We ran PBE0@PBE on chalcopyrite magnesium silicon nitride (space group I-42d, No. 122) and found that its calculated Eg^dir is 5.614 eV. Measurements on MgSiN2 (Pna21) find a smallest direct gap of 6.35 eV (film, optical transmittance).
We ran GGA-PBE on Ta3Hf2CrSb2 (space group Pm, No. 6) and found that its density is 13.15 g/cc, its average nearest-neighbour interatomic distance is 2.714 Å, its length of lattice vector a is 5.240 Å, its b lattice parameter is 5.356 Å, its c lattice constant is 5.378 Å and its conventional unit cell angle β is 90.03 °.
We ran PBE+D3(BJ) on AgO4I (space group I-42m, No. 121) (biaxially strained by -1% in the (001) plane) (remark: without LO-TO splitting) and found that its maximum zone-center phonon frequency (no LO-TO splitting) is 761 1/cm.
When CaCdBr4 (space group C2/m) is calculated with PBE+D3(BJ), the average nearest-neighbor distance at the 3-coordinate Br site is 2.848 Å.
When PbSnCl4 (space group R-3m, No. 166) is calculated with GGA-PBE, the directional harmonic mean hole mass ⟨1/mh*⟩⁻¹ is 1.642 m_0.
We ran PET-MAD-S 1.6 (machine-learned potential) on Cd2SSe (space group P4/nmm) (remark: doubtful: it includes the strain energy of another functional's geometry) and found that its ΔEf is -0.70 eV per atom.
When AuInS2 (space group C2/m, No. 12) is calculated with GGA-PBE, the mean atomic volume is 21.0 A^3/atom.
We ran GGA-PBEsol on Hg4S2TeSe (space group P-4m2) (+2.4% biaxial strain in the (110) plane) and found that its mean atomic volume is 28.8 A^3/atom.
We ran GGA-PBE on zirconium silicate (space group Cmmm, No. 65) and found that its mean atomic volume is 10.5 A^3/atom. Experiment gives ZrSiO4 (I41/amd) a volume of 10.97 Å³/atom (diffraction).
When HgZnSTe (space group P3m1, No. 156) ((0001) in-plane biaxial strain of +1.5%, no out-of-plane cell relaxation) is calculated with GGA-PBEsol, the strain energy is 4.080 meV per atom and the average of the two in-plane principal stresses (tension taken as positive) is 1.774 GPa.
We ran SevenNet-l3i5 (machine-learned potential) on SiGe (space group R-3m, No. 166) and found that its lowest ω_opt(Γ) (< 0 if imaginary) is 104.2 1/cm.
When Mg3Zn5O8 (space group Pm) (+2% uniaxial strain along [001]) is calculated with rigid-ion Morse (force field), the strain energy is 1.548 meV per atom and the axial stress under uniaxial loading (tensile positive) is 2.142 GPa.
When BiP6 (space group C2/m, No. 12) is calculated with LDA, the density of states within about 0.2 eV of the Fermi energy is 0.402 states/eV per atom.
We ran GGA-PBE on rutile-type vanadium(II) fluoride and found that its largest atomic spin magnetic moment is 2.699 Bohr magnetons.
We ran HSE06 on Cu2NiSe3 (space group P-6m2, No. 187) (pressure: 3 GPa) (remark: doubtful: the run may have ended in a false, metastable or unconverged electronic or spin state) and found that its total magnetic moment per atom is 0.25 μB per atom.
We ran PET-OMat-S (machine-learned potential) on Pb2SSe (space group Pmmm, No. 47) and found that its mean atomic volume is 28.6 A^3/atom.
When WMo3S8 (space group P-6m2, No. 187) (under uniaxial strain of -1.5% in the [11-20] direction) is calculated with GFN1-xTB (tight binding) (remark: doubtful: it relaxed to a cell whose proportions differ from the given one's by over 8%), the calculated Eg^dir is 0.944 eV.
When InGa3Se3S (space group P3m1, No. 156) (biaxially strained by +1.5% in the (0001) plane) is calculated with PET-OMAD-S+D3(BJ) (machine-learned potential), the mean atomic volume is 23.7 A^3/atom.
We ran GGA-PBEsol on TaMoRu2Co2 (space group Imm2, No. 44) (remark: doubtful) and found that its total magnetic moment per atom is 0.13 μB per atom.
When Sr2HfZrO6 (space group P4/m, No. 83) (at the lattice parameters of Sr2HfTiO6) is calculated with r²SCAN, the me* is 0.50 m_0.
When Sb3AlPAs3 (space group Pm, No. 6) is calculated with GGA-PBEsol, the density is 5.847 g/cc, the average nearest-neighbour interatomic distance is 2.623 Å, the length of lattice vector a is 4.146 Å, the b lattice parameter is 3.994 Å, the c lattice constant is 11.12 Å and the conventional unit cell angle β is 91.54 °.
We ran GGA-PBEsol on PdNi3Sn2Si2 (space group Pm, No. 6) (biaxially strained by -1% in the (001) plane) and found that its longest Si–neighbour distance in the first coordination sphere is 2.478 Å and its (001) out-of-plane strain is 1.396 %.
We ran GGA-PBE on Li2AgAs (space group Cmcm) (on the lattice of Li2AgSb) and found that its me* is 0.19 m_0.
We ran PBE+D3(BJ) on HfZrS4 (space group P-3m1, No. 164) (under uniaxial strain of -0.8% in the [1-100] direction) and found that its εs is 33.8.
We ran HSE06@PBE on ZnSnPAs (space group I2_12_12_1, No. 24) and found that its calculated VBM–CBM gap is 0.84 eV.
We ran HSE06@PBE on alpha-quartz germanium dioxide and found that its calculated Eg^dir is 5.312 eV. Measurements on GeO2 (P3121) find a band gap of 6.6 eV (hexagonal, quartz type).
We ran GGA-PBE on Pb2TiHfO6 (space group Pmm2, No. 25) ((001) in-plane biaxial strain of -3%, no out-of-plane cell relaxation) (remark: doubtful) and found that its directional harmonic mean hole mass ⟨1/mh*⟩⁻¹ is 0.426 m_0.
We ran GGA-PBEsol on thallium lead iodide (space group Cmcm, No. 63) (shear strain of +4.5% between the [001] and [100] directions) and found that its me* is 0.35 m_0.
We ran vdW-DF-cx on MnP-type platinum monogermanide and found that its density of states within about 0.2 eV of the Fermi energy is 0.250 states/eV per atom.
We ran PET-OMat-S (machine-learned potential) on Al2TaNbO8 (space group Cm, No. 8) and found that its lowest ω_opt(Γ) (< 0 if imaginary) is 106.3 1/cm.
When NbTiSiGe (space group Pmmm, No. 47) (pressure: 10 GPa) is calculated with GGA-PBEsol, the mean atomic volume is 14.7 A^3/atom.
When Cd4Sb6ICl (space group C2, No. 5) is calculated with r²SCAN, the calculated Eg^dir is 1.447 eV.